Task: estimate the r2SCAN meta-GGA result for KHgRhF6 (Imma).
Answer: computed least direct gap with spin-orbit coupling 1.18 eV

Task: estimate the r2SCAN+rVV10 result for NaAuPo (Pnma).
Answer: computed least direct gap with spin-orbit coupling 0.93 eV

Q: What does r2SCAN+rVV10 give for BiCl (C2/m)?
A: The computed least direct gap with spin-orbit coupling is 0.07 eV.

Q: What does r2SCAN+rVV10 give for Al2BiP (I-42d)?
A: The computed least direct gap with spin-orbit coupling is 0.89 eV.

Q: What does r2SCAN+rVV10 give for Na4PoS (I4_1/amd)?
A: The computed least direct gap with spin-orbit coupling is 1.63 eV.

Task: estimate the r2SCAN meta-GGA result for LiNiPaSe3 (P2_1/m).
Answer: computed least direct gap with spin-orbit coupling 0.39 eV

Task: estimate the r2SCAN+rVV10 result for Na2CaMgSb2 (Pmc2_1).
Answer: computed least direct gap with spin-orbit coupling 1.24 eV

Q: What does r2SCAN meta-GGA give for Cs2IrF7 (C2/c)?
A: The computed least direct gap with spin-orbit coupling is 1.74 eV.

Q: What does r2SCAN+rVV10 give for RbNaTl2Cl8 (I-4)?
A: The computed least direct gap with spin-orbit coupling is 2.60 eV.

Task: estimate the r2SCAN+rVV10 result for RbAg2SbS4 (P3_221).
Answer: computed least direct gap with spin-orbit coupling 1.14 eV

Q: What does r2SCAN meta-GGA give for RbPbClF2 (Cmcm)?
A: The computed least direct gap with spin-orbit coupling is 4.35 eV.

Q: What does r2SCAN+rVV10 give for Ca4SbNSe (Cmcm)?
A: The computed least direct gap with spin-orbit coupling is 1.36 eV.

Task: estimate the r2SCAN meta-GGA result for BiGaWO6 (P-31c).
Answer: computed least direct gap with spin-orbit coupling 1.94 eV

Q: What does r2SCAN+rVV10 give for Ca4BiI5 (C2/m)?
A: The computed least direct gap with spin-orbit coupling is 1.39 eV.

Q: What does r2SCAN+rVV10 give for W(PO4)2 (P-3m1)?
A: The computed least direct gap with spin-orbit coupling is 2.06 eV.

Task: estimate the r2SCAN meta-GGA result for KTlPtF6 (P-31c).
Answer: computed least direct gap with spin-orbit coupling 2.77 eV

Task: estimate the r2SCAN+rVV10 result for KLiPb2Br6 (R3).
Answer: computed least direct gap with spin-orbit coupling 2.30 eV

Q: What does r2SCAN meta-GGA give for Sb2O5 (Cmmm)?
A: The computed least direct gap with spin-orbit coupling is 1.07 eV.

In experiments on CsGeI3 (R3m), the band gap is 1.6 eV.
Task: estimate the r2SCAN+rVV10 result for CsGeI3 (C2/m).
Answer: computed least direct gap with spin-orbit coupling 2.43 eV

Task: estimate the r2SCAN+rVV10 result for RbReO2F4 (P-42_1m).
Answer: computed least direct gap with spin-orbit coupling 3.71 eV

Q: What does r2SCAN meta-GGA give for Be2(BO3)I (R-3c)?
A: The computed least direct gap with spin-orbit coupling is 4.08 eV.

Q: What does r2SCAN+rVV10 give for HfSe3 (Cmcm)?
A: The computed least direct gap with spin-orbit coupling is 0.73 eV.

Q: What does r2SCAN+rVV10 give for CsPbHgBr3 (C2/m)?
A: The computed least direct gap with spin-orbit coupling is 1.68 eV.

Task: estimate the r2SCAN meta-GGA result for TlZr2TaO8 (Cmmm).
Answer: computed least direct gap with spin-orbit coupling 2.21 eV

Q: What does r2SCAN+rVV10 give for Na2LiTl3I6 (C2/m)?
A: The computed least direct gap with spin-orbit coupling is 2.78 eV.

Q: What does r2SCAN+rVV10 give for LiTlHfCl6 (P-31c)?
A: The computed least direct gap with spin-orbit coupling is 3.71 eV.

Task: estimate the r2SCAN meta-GGA result for Cs2Mo3O9(TeO3) (P63).
Answer: computed least direct gap with spin-orbit coupling 2.97 eV

Q: What does r2SCAN+rVV10 give for Ba2ZrTe4 (P2_1/m)?
A: The computed least direct gap with spin-orbit coupling is 1.56 eV.

Q: What does r2SCAN+rVV10 give for KAgHg2Cl8 (P-1)?
A: The computed least direct gap with spin-orbit coupling is 1.13 eV.

Q: What does r2SCAN meta-GGA give for Ba2BiPaO6 (Fm-3m)?
A: The computed least direct gap with spin-orbit coupling is 2.40 eV.

Task: estimate the r2SCAN+rVV10 result for BaYAuSeS2 (Cmcm).
Answer: computed least direct gap with spin-orbit coupling 1.84 eV

Task: estimate the r2SCAN+rVV10 result for PbGeTe2 (R-3m).
Answer: computed least direct gap with spin-orbit coupling 0.15 eV